DFT results

1. rutile GeO2 [P42/mnm], +1% biaxial strain in the (001) plane: HSE06@PBE theoretical bandgap energy 2.88 eV [expt.: unstrained GeO2 (rutile, P42/mnm): band gap 4.68 eV (10 K, optical absorption)]